DFT results

Experimentally, SmH2 (Fm-3m) has a volume of 12.95 Å³/atom (diffraction). Calculations on SmH2 (Fm-3m) with MACE-MPA-0 (machine-learned potential) yield a volume of 13 Å³ per atom.